DFT results

Calculations on yttrium scandium aluminum garnet (Ia3̄d) with r2SCAN+rVV10 yield a bulk elastic modulus of 175 GPa.
With r²SCAN, we obtain for Pr₆Ni₂N (C2/m) a bulk elastic modulus of 44 GPa.
With r²SCAN, we obtain for Hf₁₅SiO₃₂ (P1) a bulk elastic modulus of 196 GPa.
Calculations on Rh₃Cu (R3̄m) with r²SCAN yield a bulk elastic modulus of 247 GPa.
With r²SCAN, we obtain for Hf₄TiC₅ (I4/m) a bulk elastic modulus of 246 GPa.
Calculations on V4O9 (Pnma) with r2SCAN+U yield a bulk elastic modulus of 117 GPa.
With r²SCAN, we obtain for Ni3PdSi4 (Pm) a bulk elastic modulus of 176 GPa.
Calculations on Li11Mn13O32 (C2/m) with r2SCAN+U yield a bulk elastic modulus of 119 GPa.
With r²SCAN, we obtain for LuSnSbO₆ (P312) a bulk elastic modulus of 164 GPa.
With r²SCAN, we obtain for Mg₃CdS₄ (P4̄3m) a bulk elastic modulus of 60 GPa.
With r2SCAN+rVV10, we obtain for Pt₂GaSb (Pmn2₁) a bulk elastic modulus of 151 GPa.
With r²SCAN, we obtain for Cu3ScS3 (R-3) a bulk elastic modulus of 89 GPa.
Calculations on Gd3Ir7B2 (R-3m) with r²SCAN yield a bulk elastic modulus of 220 GPa.
Calculations on La4SiO2 (R-3m) with r2SCAN+rVV10 yield a bulk elastic modulus of 66 GPa.
With r²SCAN, we obtain for CuSbS (Pmn2₁) a bulk elastic modulus of 77 GPa.
Calculations on C14 Laves phase TiFe2 (P63/mmc) with r²SCAN yield a bulk elastic modulus of 146 GPa. Measurements on it find a bulk modulus of 193 GPa (powder, energy-dispersive XRD in diamond anvil cell).
With r²SCAN, we obtain for MnTaO₄ (P1̄) a bulk elastic modulus of 177 GPa.
Calculations on NiRhTeO₆ (P4₂nm) with r2SCAN+U yield a bulk elastic modulus of 213 GPa.
Calculations on CA2 (Pnma) with r²SCAN yield a bulk elastic modulus of 44 GPa. In experiments on CaAl4O7 (C2/c), the bulk modulus is 123 GPa (single crystal, high-pressure synchrotron single-crystal X-ray diffraction).
With r2SCAN+rVV10, we obtain for LiLuTeS (P3m1) a bulk elastic modulus of 45 GPa.
With r²SCAN, we obtain for Mn2Ni5Ge (P4/mmm) a bulk elastic modulus of 173 GPa.
Calculations on BaInSn (P6₃/mmc) with r²SCAN yield a bulk elastic modulus of 34 GPa.
With r2SCAN+U, we obtain for BaNi₂F₆ (P3̄1m) a bulk elastic modulus of 72 GPa.
With r²SCAN, we obtain for InAl₂N₃ (P6₃mc) a bulk elastic modulus of 180 GPa.
Calculations on Tm₃GaC (Pm3̄m) with r²SCAN yield a bulk elastic modulus of 93 GPa.
With r²SCAN, we obtain for PbHf(BO₃)₂ (R3̄) a bulk elastic modulus of 116 GPa.
Calculations on Ca₂CuGe₂ (C2/m) with r²SCAN yield a bulk elastic modulus of 61 GPa.
With r2SCAN+U, we obtain for ZnCrTi(PO₄)₃ (R3c) a bulk elastic modulus of 150 GPa.
Calculations on Ca₃In₂O₆ (Pbam) with r²SCAN yield a bulk elastic modulus of 117 GPa.
With r²SCAN, we obtain for TiNiZn₃ (Pm3̄m) a bulk elastic modulus of 135 GPa.
With r²SCAN, we obtain for SrGeSe₂ (Pmc2₁) a bulk elastic modulus of 40 GPa.
Calculations on Li₄OsO₅ (I4/m) with r²SCAN yield a bulk elastic modulus of 91 GPa.